PET-OMat-S+D3(BJ) (machine-learned potential) gives Ga$_{4}$PAsSb$_{2}$ in No. 121 (remark: without LO-TO splitting) a highest zone-center phonon of 324 cm-1. PET-OMAD-S (machine-learned potential) gives CuAl$_{3}$ in No. 139 (remark: without LO-TO splitting) a highest zone-center phonon of 330 cm-1. MACE-MPA-0 (machine-learned potential) gives copper gallium sulfide in No. 166 (remark: without LO-TO splitting) a highest zone-center phonon of 432 cm-1. In experiments on CuGaS2 (chalcopyrite, I-42d), the highest zone-centre phonon is 372 cm⁻¹ (Raman spectroscopy). AM05 predicts that Ba$_{2}$CuO$_{2}$Cl in No. 166 (remark: without LO-TO splitting) has a highest zone-center phonon of 642 cm-1.